Computed values

Compound & Symmetry & Case & Theory & Remark & Result & measured \\
\hline
Tl & Im-3m & - & PET-OMat-S (machine-learned potential) & - & polycrystalline longitudinal elastic wave velocity v$_{l}$ 1.695 km/s; polycrystalline shear wave velocity 0.576 km/s; elastic-constant Debye temperature T$_{D}$ 61.82 K & Tl (P63/mmc): longitudinal speed of sound 1630 m/s (293 K), transverse speed of sound 480 m/s; Tl (hexagonal, P63/mmc): Debye temperature 100 K \\
intermetallic NbWAl$_{6}$ & P4/mmm, tetragonal & 12 GPa & rev-vdW-DF2 & - & volume per atom 14.4 Å3/atom & - \\
Ti$_{2}$CSi & R$\bar{3}$m, rhombohedral & (10$\bar{1}$0) in-plane biaxial strain of -0.75% & RPBE & - & volume per atom 13.3 Å3/atom & - \\
indium gallium aluminum oxide InGa$_{2}$AlO$_{6}$ & R3, rhombohedral & -1.5% axial strain in the [0001] direction & PBEsol & - & strain energy per atom 2.066 meV/atom; uniaxial stress (tension positive) -3.884 GPa & - \\
GeBi2Te4 & R-3m & at 2 GPa & GFN1-xTB (tight binding) & without LO-TO splitting & top zone-centre optical mode 180 cm-1 & GeBi2Te4 (R-3m) at ambient pressure: highest zone-centre phonon 152 cm⁻¹ (single crystal, 300 K, Raman scattering) \\
Al$_{2}$B$_{4}$N$_{5}$Sb & Amm2, orthorhombic & - & PBE+D3(BJ) & doubtful & directionally averaged hole effective mass (harmonic mean) 0.396 m_e & - \\
CsV2PtAu & P21/c & - & PBE & - & total magnetic moment per atom 0.00 μ_B/atom & - \\
CuAu-ordered GaAlAs2 & P-4m2 & - & HSE06@PBE & - & calculated energy band gap 1.58 eV & - \\
ZnGeO2 & C2/m & - & HSE06@PBE & - & calculated energy band gap 2.45 eV & - \\
1T-chromium ditelluride & - & - & rev-vdW-DF2 & - & D(E) averaged from about 0.2 eV below to about 0.2 eV above E$_{F}$ 0.508 states/eV per atom; average Fermi velocity 5.170 10⁵ m/s; spin polarization near E$_{F}$ 48.85 %; maximum site-projected spin moment 2.671 μB & - \\
dhcp Pd & P63/mmc & - & SevenNet-l3i5 (machine-learned potential) & - & elastic stiffness c44 43.16 GPa & - \\
A-type lanthanum oxide & - & - & PBE & doubtful & directionally averaged hole effective mass (harmonic mean) 2.056 m_e & - \\
copper gallium indium oxide Cu$_{2}$GaInO$_{4}$ & P$\bar{3}$m1, trigonal & - & PBEsol & doubtful & average high-frequency dielectric constant 5.723 & - \\
Pd2Cu3 & P4/mmm & +2.25% shear strain between [110] and [001] & PBE & doubtful & D(E) averaged from about 0.2 eV below to about 0.2 eV above E$_{F}$ 0.417 states/eV per atom & - \\
Cs3CoBr5 & I4/mcm & +2% biaxial strain in the (001) plane & PBE & - & total magnetic moment per atom 0.33 μ_B/atom & - \\
InP (indium phosphide) & - & +0.8% axial strain in the [001] direction & PET-OMat-S+D3(BJ) (machine-learned potential) & - & lowest zone-center optical phonon frequency (negative if imaginary) 294.8 cm-1 & - \\
calcium aluminum hafnium oxide CaAl$_{2}$HfO$_{6}$ & R32, rhombohedral & 2.5 GPa & CHGNet 0.3.0+D3(BJ) (machine-learned potential) & - & volume per atom 9.7 Å3/atom & - \\
SnGe3Si2N8 & Pm & +1.6% uniaxial strain along [010] & HSE06@PBE & - & calculated minimum vertical band gap 3.598 eV & - \\
delta-tungsten mononitride & P$\bar{6}$m2, hexagonal & - & PET-OMAD-S (machine-learned potential) & without LO-TO splitting & top zone-centre optical mode 470 cm-1 & - \\
B4NP3 & R3m & - & PBE & doubtful & effective mass of electrons 0.33 m_e & - \\
ScTaO4 & C2/c & - & PET-OMAD-S (machine-learned potential) & - & compression modulus 162 GPa & - \\
Ga$_{2}$Al$_{3}$As$_{4}$Sb & R3m, rhombohedral & - & PET-OMat-S (machine-learned potential) & - & compression modulus 59 GPa & - \\
Mg$_{3}$Cd$_{3}$S$_{5}$Se & P3m1, trigonal & - & PBE & - & compression modulus 53 GPa & - \\
Cr3CoAs4 & P2/m & - & MACE-MPA-0 (machine-learned potential) & - & volume per atom 15.7 Å3/atom & - \\